Computed values

formula	space group	lab value	theory	volume per atom [Å³/atom]
tetragonal DyCu4Al8	I4/mmm	-	r²SCAN	14.9
LaPd3As2	C2/m	-	r²SCAN	18.7
rhombohedral AgSnTe2	R-3m	-	r2SCAN+rVV10	27.2
cubic TaCoRuZn	F-43m	-	r²SCAN	13.6
rhombohedral MgCd3(CO3)4	R-3	-	r²SCAN	10.9
trigonal Na6OTe2	P-3m1	-	r²SCAN	23.2
AsP3O9	Cc	-	r²SCAN	12.8
BaPt2Ge	Pmmn	-	r²SCAN	23.8
orthorhombic NbPdTe5	Pnma	-	r2SCAN+rVV10	27.6
cubic Np3P4	I-43d	-	r²SCAN	20.5
tetragonal La2MnNi4Ge3	P-4m2	-	r²SCAN	17.1
monoclinic CsHgAsO4	P21/m	-	r²SCAN	19.1
Y2Rh12Sb7	P-3	-	r²SCAN	18.2
Ti6PtBi2	P-62m	-	r²SCAN	19.1
hexagonal Ce3NiSiS7	P63	-	r²SCAN	21.6
tetragonal K2RaPtO4	I-4m2	-	r²SCAN	18.2
NiInTe2	I-42d	-	r2SCAN+rVV10	28.6
Au2Br3Cl	P-1	-	r2SCAN+rVV10	27.3
tetragonal Ba2Ca2BiSbO	I4mm	-	r2SCAN+rVV10	30.5
monoclinic Ti3NSe3	P21/m	-	r²SCAN	17.1
rhombohedral Mg4ZnGa	R-3m	-	r²SCAN	22.2
monoclinic NH4La(C2O4)(SO4)·H2O	P21/c	-	r2SCAN+rVV10	10.2
tetragonal ZrNi15Zn4	P4/mmm	-	r²SCAN	11.4
K2TcI6	P21/c	volume 38.60 Å³/atom (diffraction)	r2SCAN+rVV10	38.2
triclinic C14H22N8O12	P-1	-	r2SCAN+rVV10	8.5
monoclinic Na3Pb2PaTe6	C2/m	-	r2SCAN+rVV10	32.7
B2 AuZn	Pm-3m	volume 15.58 Å³/atom (diffraction)	r²SCAN	15.6
orthorhombic RbNa2GaO3	Cmcm	-	r²SCAN	14.9
Eu2B5O9Cl	Pnn2	volume 12.28 Å³/atom (diffraction)	r²SCAN	12.3
La8As4PS3	R-3m	-	r2SCAN+rVV10	27.6
monoclinic KGe2Se4	Cm	-	r2SCAN+rVV10	28.7
rhombohedral UHI2	R3m	-	r2SCAN+rVV10	28.3